HfZrO4 in P21, -1.5% biaxial strain in the (010) plane by PBEsol → lattice parameter along the a axis 4.950 angstrom, cell length b 5.099 angstrom, cell parameter along the c axis 5.153 angstrom, density 8.520 g/cm3, average nearest-neighbor distance 2.049 angstrom, shortest Zr nearest-neighbour distance 2.023 angstrom
Mo2 Nb1 P4 Ta1 in P3m1 by PBE → lattice parameter along the a axis 3.284 angstrom, cell parameter along the c axis 13.07 angstrom, density 8.024 g/cm3, average nearest-neighbor distance 2.494 angstrom, shortest Mo nearest-neighbour distance 2.465 angstrom, distance from Mo to its farthest first-shell neighbor 2.478 angstrom
ω-titanium, ε_biax = -0.8% in the (11-20) plane by LDA → lattice parameter along the a axis 4.432 angstrom, cell parameter along the c axis 2.748 angstrom, density 5.063 g/cm3, average nearest-neighbor distance 2.610 angstrom, shortest Ti nearest-neighbour distance 2.540 angstrom, distance from Ti to its farthest first-shell neighbor 2.919 angstrom [lab value: unstrained Ti (P63/mmc): density 4.5 g/cm³ (wire); unstrained Ti (ω, P6/mmm): a = 4.63, c = 2.81 Å]
tantalum monoarsenide (TaAs) in I4_1md by LDA → lattice parameter along the a axis 3.414 angstrom, cell parameter along the c axis 11.54 angstrom, density 12.63 g/cm3, average nearest-neighbor distance 2.584 angstrom [lab value: a = 3.437, c = 11.646 Å (tetragonal NbAs-type, 300 K, powder XRD)]
ZrTiO4 in I-4m2 by PBEsol → lattice parameter along the a axis 3.887 angstrom, cell parameter along the c axis 10.14 angstrom, density 4.400 g/cm3, average nearest-neighbor distance 1.980 angstrom, shortest O nearest-neighbour distance 1.966 angstrom, distance from O to its farthest first-shell neighbor 2.170 angstrom [lab value: ZrTiO4 (orthorhombic, Pbcn): density 5.06 g/cm³]
Ge4Si5C5 in Cm, -2.4% uniaxial strain along [100] by r²SCAN → lattice parameter along the a axis 15.00 angstrom, cell length b 3.324 angstrom, cell parameter along the c axis 8.092 angstrom, density 4.310 g/cm3, average nearest-neighbor distance 1.911 angstrom, shortest Si nearest-neighbour distance 1.915 angstrom
lanthanum lutetium oxide (LaLuO3) in P3m1 by PBEsol → lattice parameter along the a axis 3.729 angstrom, cell parameter along the c axis 5.855 angstrom, density 8.522 g/cm3, average nearest-neighbor distance 2.255 angstrom, shortest La nearest-neighbour distance 2.320 angstrom, distance from La to its farthest first-shell neighbor 2.622 angstrom
Nb1 Si4 Ta3 in Pmmm by PBE → lattice parameter along the a axis 3.564 angstrom, cell length b 4.708 angstrom, cell parameter along the c axis 7.552 angstrom, density 9.801 g/cm3, average nearest-neighbor distance 2.596 angstrom